Simulation summary

When Mg$_{2}$SSe (space group R3m, rhombohedral) is calculated with MACE-MPA-0 (machine-learned potential), the lowest optical phonon at the zone centre (negative if imaginary) is 69.59 cm⁻¹.
We ran HSE06 on Sr$_{2}$TlAsI$_{2}$ (space group P$\bar{6}$m2, hexagonal) and found that its calculated band gap is 0.71 eV.
We ran PET-OMat-S (machine-learned potential) on Ba$_{2}$LaNbO$_{6}$ (space group C2/m, monoclinic) (+1.5% biaxial strain in the (010) plane) and found that its volume is 16.9 Å³ per atom. When unstrained Ba2LaNbO6 (C2/m) is measured, the volume is 16.10 Å³/atom (diffraction).
We ran PBE+D3(BJ) on AgGaSSe (space group Pm, monoclinic) (-0.75% biaxial strain in the (010) plane) (remark: doubtful) and found that its density of states within about 0.2 eV of the Fermi level is 0.354 states/eV per atom and its energy relative to the unstrained cell is 0.801 meV/atom.
We ran PW91 on RbGeBr3 (space group Pm-3m) (at 2 GPa) and found that its bulk modulus is 32 GPa.
When In$_{2}$SeS (space group P$\bar{6}$m2, hexagonal) (+0.75% biaxial strain in the (0001) plane) is calculated with PBE+D3(BJ), the volume is 28.2 Å³ per atom.
We ran PBE on LiBiO$_{2}$ (space group R$\bar{3}$m, rhombohedral) and found that its hole mass (harmonic mean over directions) is 1.160 m_e.
We ran PBEsol on AuCuSn$_{8}$ (space group C222, orthorhombic) (remark: doubtful) and found that its density of states within about 0.2 eV of the Fermi level is 0.458 states/eV per atom.